Simulation summary

PBEsol + Landauer transport gives interstitial H at the asymmetric 70° grain boundary (10 -6 -4 1)/(8 -6 -2 -9) in hcp Ru (site ranked 80 of 112 from the most stable by a learned potential, 0.99 solute atoms per nm²) (remark: the same calculation in r2SCAN missed its lab check on pure metals' clean boundaries) an added area-specific resistance vs. the undoped boundary of 0.089 fΩ m², a specific resistance (resistance × area) of 0.852 fΩ m², an average reflection probability R for electrons incident from the (10 -6 -4 1) grain of 54.5 %, an average reflection probability R for electrons incident from the (8 -6 -2 -9) grain of 60.0 % and a Landauer conductance per unit area of 0.6718 ×10¹⁵ S/m².

r2SCAN+rVV10 gives one Xe atom in SiO2 in a low-density amorphous state (closest guest–host pair Xe···O at 3.06 Å, in one cell's bottleneck, bounded by a ring of 9 Si plus 9 O and centred 2.69 Å from the nearest atom of the glass without the guest) (remark: the glass is a bond-switching model; the top is approximate, as no saddle converged) a hop distance over the barrier of 6.0 Å, a greatest start-to-end displacement of an atom of the glass matrix in the activated hop of 0.2 Å, a ΔE‡ for that one hop from the shallower to the deeper site (coarser settings) of 0.22 eV and an ETS − E(deeper site) for that single hop at coarser settings of 0.57 eV.

DD-PBE0 on HSE06 geometries predicts that Sc on In's site in bixbyite In2O3 [Ia-3] (charge +1, spin 1/2, on the In site with 6 O at a mean 2.19 Å, about C1 symmetry, nucleus: In with 5 O at 2.08 to 2.19 Å, 2.52 Å from the atom with the most spin) has a quadrupolar coupling constant CQ of ¹¹⁵In of -127 MHz and a net spin within the atom's Voronoi cell of -0.007 electrons.

r2SCAN+rVV10//rev-vdW-DF2 gives Si2H6* → SiH3SiH2* + H* on the Si/Ti-terminated C54-TiSi2(131) surface (lattice parameters a < b < c) (remark: not checked against measurements; an adsorbate has partly split) a reaction energy relative to isolated adsorbed species, without coadsorbate interactions of -0.69 eV.

scalar-relativistic r2SCAN predicts that a neutral Sc atom interacting with a neutral Tl atom in vacuum (lowest-energy electronic state found) has a highest occupied orbital eigenvalue εH at 1.3 Å of -3.74 eV, a highest occupied orbital eigenvalue εH at 1.4 Å of -3.86 eV, a highest occupied orbital eigenvalue εH at 1.5 Å of -3.87 eV, a highest occupied orbital eigenvalue εH at 1.6 Å of -3.60 eV, a highest occupied orbital eigenvalue εH at 1.8 Å of -3.52 eV and a highest occupied orbital eigenvalue εH at 2 Å of -3.35 eV.

a collision-limit estimate on r2SCAN-D4//PBE0-D3(BJ) gives the gas-phase reaction Bi(iPr)Cl2 → BiCl2 + iPr (remark: not checked against measurements) a maximum possible log10 k∞ at 200 °C, k∞ in s⁻¹ of 1.0, a maximum possible log10 k∞ at 300 °C, k∞ in s⁻¹ of 4.2 and a maximum possible log10 k∞ at 400 °C, k∞ in s⁻¹ of 6.5.

r2SCAN-D4/SMD//B3LYP-D4 gives the process H2O + SiH(GeH3)3 → SiH(OH)(GeH3)2 + GeH4 in the aqueous phase (1 molar in pure water, molecules treated as undissociated, explicit solvent omitted) (remark: checked against only a few measurements) a Gibbs free energy of reaction at 25 °C of -45.8 kJ/mol.

As measured, ScNi2Ga (Fm-3m) has a = 6.025 Å (diffraction). RPBE predicts that L21 ScNi2Ga has an a-axis length of 6.1123 Å.

DFT-HSE06 predicts that a Si atom (bonded to 1 O at 1.60 Å and 2 Si at 2.27 to 2.28 Å; 0.0 Å from the defect's centre; 1.0 Å into the Si from the Si/SiO2 interface at the channel's upper face) at a Si dangling bond (backed by two Si and one O) (charge +1; 1.0 Å into the Si from the Si/SiO2 interface at the channel's upper face) in a stack of HfO2/SiO2 on Si(001) (model 2) (remark: one small model of the interface) has an IAO atomic charge of silicon in the electronic ground state of 0.85 e.

LDA on r2SCAN geometries gives shear displacement by [001] across the (110) plane in IrAl [Pm-3m] (compressed by 3% perpendicular to the plane, with the work term for that constant stress included) (remark: not checked against measurements) an unstable SFE with out-of-plane relaxation only of 2456 mJ/m².

r2SCAN-D4//ωB97X-D3(BJ) gives the entrance-channel complex of the gas-phase AlH(CH3)2 + BH3 → AlH2(CH3) + BH2CH3 exchange reaction (spin-zero state) (remark: not checked against measurements) a ΔH(298 K) relative to separated reactants of -190.6 kJ/mol.

r2SCAN+rVV10 gives Au4 adsorbed on clean wurtzite ZnO(10-10) (adsorbed without reacting with the surface) (remark: this method missed its lab check; a larger cell may hold a lower, longer shape) an energy of the heaped or upright form less the flat-lying form of 0.24 eV.

DFT-HSE06 predicts that Ta_{i} in monoclinic hafnia (total magnetic moment 1 μB for q = 0 and 0 μB for q = -1) has an offset ΔQ of the potential energy curve minima for charge states 0 and -1 of 2.12 amu^½ Å and a max. atomic displacement, 0/-1 of 0.10 Å.

ωB97M-V//ωB97X-D3(BJ) gives the gas-phase reaction Ru(C2H5)Cp(CO)2 + SiF(OSiH3)3 → RuCpF(CO)2 + Si(OSiH3)3(CH2CH3) (second reactant: a molecular model of a fluoride; surface modeled: silica) (remark: not checked against measurements) a ΔHr(T = 298 K) of 129.7 kJ/mol, a ΔrG(100 °C, 1 bar) of 124.9 kJ/mol, a ΔrG(200 °C, 1 bar) of 123.7 kJ/mol, a ΔrG(300 °C, 1 bar) of 122.4 kJ/mol and a ΔrG(400 °C, 1 bar) of 121.1 kJ/mol.

ωB97X-D3(BJ) predicts that the transition state of the gas-phase silylation MoO2Cl2 + SiH2Cl2 → MoO2(SiHCl2)Cl + HCl (singlet path) has an imaginary frequency ν‡ (absolute value) of 508 1/cm, a Mo···H separation in the additional bonding contact between the reactants of 2.02 Å, a Mayer bond order for the additional inter-reactant Mo-H bond of 0.18 and a sum of Hirshfeld atomic charges Σq over the fragment from reactant 1 of -0.06 e.

r2SCAN+rVV10 gives Rh adatom on freestanding pristine 1H-MoS2 monolayer, biaxially stretched by 2% (at its final position after adsorption) (remark: this method missed its lab check) a vertical distance from the sheet midplane of 2.68 Å.